Calculated properties

- monoclinic NaCaTi₂SiO₆(PO₄) (#5): GW (G0W0 from r²SCAN) theoretical E_gap 5.4 eV
- cubic Ba₂LuSbO₆ (#225): r2SCAN meta-GGA mass per unit volume 7.57 g/cm3, energy relative to the most stable decomposition products -120 meV per atom, crystal binding energy relative to isolated atoms 5.75 eV per atom
- tetragonal hafnium germanate (#141): HSE06 hybrid DFT average volume per atom 12 Å³ per atom [expt.: HfGeO4 (I41/a): volume 10.34 Å³/atom (diffraction)]
- NaBeSnF7 (P21/c): r²SCAN+rVV10 mass per unit volume 2.89 g/cm3, crystal binding energy relative to isolated atoms 4.49 eV per atom
- tetragonal PbBeGeO₄ (#82): DFT (PBEsol) average volume per atom 13 Å³ per atom
- orthorhombic LiBiO₂ (#62): HSE06 hybrid DFT theoretical Eg^dir 1.98 eV
- orthorhombic ScAlGe (#63): DFT (PBEsol) net spin moment 0.0 μ_B/atom
- orthorhombic AlI₂Br (#36): r²SCAN+rVV10 maximum zone-center phonon frequency without the nonanalytic correction 410 1/cm, wavenumber of the most intense Raman band in the 120–400 cm⁻¹ region 155 1/cm, Raman efficiency of the most intense line between 120 and 400 cm⁻¹ 433.9 10⁻⁹ per cm and steradian, Raman efficiency summed over all non-longitudinal modes between 120 and 400 cm⁻¹ 504.3 10⁻⁹ per cm and steradian, area of the most intense Raman band in the 120–400 cm⁻¹ range as a percentage of the full-spectrum area 42 %
- monoclinic MgZnMo₂O₈ (#12): r2SCAN meta-GGA mass per unit volume 4.24 g/cm3, energy relative to the most stable decomposition products 8 meV per atom, crystal binding energy relative to isolated atoms 5.33 eV per atom
- tetragonal SrGeN₂ (#122): r2SCAN meta-GGA E_form -0.7 eV per atom
- rhombohedral SrCdSn₂O₆ (#146): r2SCAN meta-GGA effective hole mass mh* along the direction of largest mass 10.94 mₑ, vertical energy spacing from the valence band edge to the next band below 0.28 eV, minimum interband spacing to the next-higher band over near-edge electron states 4.24 eV, minimum VB1–VB2 splitting over states near the VBM 0.06 eV
- orthorhombic NaCaSb (#62): a calculation of effective masses (r²SCAN on HSE06+D3's structure, without spin-orbit coupling) direction-averaged hole mass 0.54 mₑ, m*_DOS,e 1.61 mₑ, electron effective mass in the lightest direction 0.40 mₑ, m*e along the heaviest axis 2.31 mₑ, CB to CB+1 separation ΔE at the CBM k-point 0.00 eV, hole density-of-states effective mass 0.71 mₑ
- tetragonal boron trioxide (#92): r²SCAN+rVV10 mass per unit volume 2.21 g/cm3, energy relative to the most stable decomposition products 40 meV per atom, crystal binding energy relative to isolated atoms 6.77 eV per atom [expt.: B2O3 (amorphous): density 1.8 g/cm³; B2O3 (phase not stated): cohesive energy 3145.7 kJ/mol, or 6.5206 eV per atom (298 K, enthalpy of atomisation at 298.15 K)]
- monoclinic Zr₂HIBr₅ (#6): optB86b-vdW mass per unit volume 4.45 g/cm3, energy relative to the most stable decomposition products 57 meV per atom, density of states at the Fermi level 0.14 per eV per atom
- S4O11 (P1): r²SCAN+rVV10 mass per unit volume 2.54 g/cm3, energy relative to the most stable decomposition products 23 meV per atom, crystal binding energy relative to isolated atoms 4.03 eV per atom
- cubic ZrAgAl (#216): PET-OMAD, Reuss's bound at 300 K (on a structure that the potential relaxed and DFT didn't) MLFF Reuss bound on the bulk modulus at room temperature 103 GPa
- LiReOs4Ir2 (P-6m2): r2SCAN meta-GGA net spin moment 0.0 μ_B/atom
- SnSb (P-3m1): r²SCAN+rVV10 width of the photon-energy range with indefinite permittivity 0.00 eV, CIELAB chroma C*ab 0.00, L* colour parameter 95, a* 0.00, colour coordinate b* 0.00, smallest principal plasma frequency ħω_p 5.33 eV
- NbAg4S2 (P321): r²SCAN+rVV10 net spin moment 0.0 μ_B/atom
- monoclinic RbTaO3 (C2/m): r²SCAN+rVV10 net spin moment 0.0 μ_B/atom
- CsTaWN4 (P63), temperature: 300: Boltzmann equation in PET-OMAD, on a structure that the potential relaxed and DFT didn't Tr(κL)/3 at room temperature (BTE, ML interatomic potential) 1.33 W/m·K, largest principal value of the lattice thermal conductivity tensor at room temperature (machine learning interatomic potential, phonon BTE) 1.86 W/m·K, lattice contribution to the thermal conductivity at room temperature, minimized over direction (Boltzmann equation, ML interatomic potential) 1.07 W/m·K, lattice thermal conductivity anisotropy ratio κ_max/κ_min at room temperature (BTE, machine-learned potential) 1.73, mean lattice contribution to the thermal conductivity at room temperature with all elements monoisotopic (Boltzmann equation, machine-learnt potential) 1.34 W/m·K, MLIP-BTE average phonon linewidth normalized by frequency at room temperature 7.4 %
- rhombohedral Bi₂ScInO₆ (#146): r2SCAN meta-GGA theoretical E_gap 3.4 eV
- L-SbOF (Pnma): r²SCAN+D4 maximum zone-center phonon frequency without the nonanalytic correction 671 1/cm, wavenumber of the most intense Raman band 421 1/cm, dS/dΩ of the strongest Raman line with ω > 50 cm⁻¹ 580.7 10⁻⁹ per cm and steradian, total Raman scattering efficiency above 50 cm⁻¹ (excluding LO modes) 1563.6 10⁻⁹ per cm and steradian, area of the strongest Raman peak normalized to the total area above 50 cm⁻¹ (LO phonons omitted) 37 %
- Tl2Cu2TiSe4 (P42/mcm): r2SCAN meta-GGA net spin moment 0.0 μ_B/atom
- trigonal Pb₃SnSe₃I₂ (#156): r²SCAN+rVV10 average volume per atom 33 Å³ per atom
- orthorhombic cesium dibromoiodide (#55): r²SCAN+rVV10 average volume per atom 41 Å³ per atom
- Pd2Tl2Pb (P-3m1): r2SCAN meta-GGA E_form -0.2 eV per atom
- orthorhombic Cs₂Te₃ (#36): r2SCAN meta-GGA static dielectric constant κ 9
- cubic MgAg₂Sn (#225): r2SCAN meta-GGA mass per unit volume 7.65 g/cm3, crystal binding energy relative to isolated atoms 2.71 eV per atom, density of states at the Fermi level 0.306 per eV per atom
- KGe5P7 (Pmc21): r²SCAN+rVV10 E_form -0.1 eV per atom
- rhombohedral Ni₅Be₃Si₄ (#160): r2SCAN meta-GGA E_form -0.5 eV per atom
- rhombohedral NbSeBr (#160): r²SCAN+D4 minimum VB1–VB2 splitting over states near the VBM 0.09 eV, effective hole mass mh* along the direction of smallest mass 5.09 mₑ, effective hole mass mh* along the direction of largest mass 14.54 mₑ, vertical energy spacing from the valence band edge to the next band below 0.33 eV, energy separation between the CBM and the opposite-spin conduction band edge 0.17 eV, magnitude of the exchange splitting of the valence band edge 0.25 eV